DFT results

HSE12s run on Ru-Pt compound RuPt3 (space group Pmmm, orthorhombic) finished: calculated band gap = 0.00 eV
hybrid DFT (HSE06) run on potassium lanthanum niobium oxide (KLa2NbO6) (space group C2/m, monoclinic), -1% (001) biaxial strain finished: calculated band gap = 5.29 eV
DD-r2SCANH run on lithium magnesium borate (LiMgBO3) (space group P-1, triclinic) finished: calculated band gap = 9.03 eV
DFT (PBEsol) run on Re-Ga compound ReGa (space group P213, cubic) finished: calculated band gap = 0.00 eV
hybrid DFT (HSE06) run on indium bismuth selenide (In2BiSe) (space group R-3m, rhombohedral) finished: calculated band gap = 0.00 eV
r2SCAN+D3(BJ)+SOC run on oxygen (O) (space group P42/mnm, tetragonal) finished: calculated band gap = 2.15 eV
r2SCAN-L run on ZrNb3C2N2 (space group P4/mmm, tetragonal) finished: calculated band gap = 0.00 eV
DFT (PBEsol) run on hafnium zirconium titanium nitride (Hf2ZrTiN4) (space group P4mm, tetragonal) finished: calculated band gap = 0.00 eV
evGW0@PBEsol run on Na2InSbI3Br3 (space group P1, triclinic) finished: calculated band gap = 2.58 eV
hybrid DFT (HSE06) run on Sn2PbSSeTe (space group I4mm, tetragonal) finished: calculated band gap = 0.31 eV
r2SCAN+rVV10 run on Sb2S2Se (space group R-3m, rhombohedral), -2.25% (0001) biaxial strain finished: calculated band gap = 0.68 eV [measured: Sb2S2Se (alloy, Pnma): band gap = 1.42 eV (film, optical transmission)]
mTASK run on Al2CTe (space group I-42d, tetragonal) finished: calculated band gap = 1.61 eV
hybrid DFT (HSE06) run on tungsten hafnium oxide (WHfO4) (space group Imm2, orthorhombic), with the lattice vectors of WTiO4 finished: calculated band gap = 0.00 eV
hybrid DFT (HSE06) run on Zr-Nb-Ni compound Zr2NbNi2 (space group Immm, orthorhombic) finished: calculated band gap = 0.00 eV
v2-sregTM run on Si4GeSn3 (space group Cmm2, orthorhombic), +3% (001) biaxial strain finished: calculated band gap = 0.00 eV
HSE06+D3(BJ) run on GaAlTeS (space group P3m1) finished: calculated band gap = 1.63 eV
DFT (r2SCAN) run on potassium hexafluoroarsenate (KAsF6) (space group R-3, rhombohedral), with the lattice vectors of KPF6 finished: calculated band gap = 6.67 eV
HISS run on titanium germanide (TiGe) (space group P213, cubic) finished: calculated band gap = 0.00 eV
DFT (r2SCAN) run on Pb2Zn3S2Se3 (space group R3m, rhombohedral), with the lattice vectors of Hg2Zn3S2Se3 finished: calculated band gap = 0.89 eV
LAK run on cobalt aluminum germanide (Co3Al2Ge2) (space group Immm, orthorhombic) finished: calculated band gap = 0.00 eV
HISS run on BaCdPH (space group P63mc), on the lattice of BaCaPH finished: calculated band gap = 1.65 eV
hybrid DFT (HSE06) run on tantalum niobium vanadium nitride (TaNb2VN4) (space group P3m1, trigonal) finished: calculated band gap = 0.00 eV
rMS-RPBEl run on platinum telluride (PtTe5) (space group P2/m, monoclinic) finished: calculated band gap = 0.00 eV
DFT (PBEsol) run on SrBaAgBi (space group F-43m) finished: calculated band gap = 0.00 eV
SCAN+rVV10 run on hafnium oxide (HfO2) (space group Pca21, orthorhombic), -1% (100) biaxial strain finished: calculated band gap = 4.98 eV [measured: unstrained HfO2 (amorphous): band gap = 5.7 eV (electron energy loss spectroscopy)]
DD-RSH-CAM run on ilmenite-type zinc metagermanate finished: calculated band gap = 6.05 eV
PBE0 run on magnesium gallium tin arsenide (MgGa2SnAs4) (space group I-42m, tetragonal) finished: calculated band gap = 1.70 eV
TASK run on zinc peroxide (ZnO2) (space group Pa-3, cubic), (001) in-plane biaxial strain of +3%, no out-of-plane cell relaxation finished: calculated band gap = 3.51 eV [measured: ZnO2 (Pa-3): band gap = 4.6 eV (nanostructure, optical absorption)]
BEEF-vdW run on sodium scandium oxide (NaScO2) (space group P63/mmc, hexagonal) finished: calculated band gap = 3.97 eV
GW (G₀W₀@r2SCAN) run on Zn5S2SeTe2 (space group Cm, monoclinic), +1% (001) biaxial strain finished: calculated band gap = 2.26 eV
hybrid DFT (HSE06) run on Ruddlesden-Popper barium orthostannate, (001) in-plane biaxial strain of +1.6%, no out-of-plane cell relaxation finished: calculated band gap = 4.14 eV
GW (G₀W₀@PBEsol) run on Pt (space group Fm-3m) finished: calculated band gap = 0.00 eV [measured: band gap = 0 eV (a metal, no gap)]